DFT results

| Compound | Symmetry | Case | Method | Average volume per atom [A^3/atom] | expt. |
|---|---|---|---|---|---|
| tetragonal GeBiSbSe₄ | I4̄m2 | - | DFT (PBE) | 27.4 | - |
| tetragonal Li₂ZnSnSe₄ | I4̄ | biaxial ε∥ = +2%, (001) plane | DFT (PBE) | 25.9 | unstrained Li2ZnSnSe4 (Pc): volume 24.45 Å³/atom (296 K, diffraction) |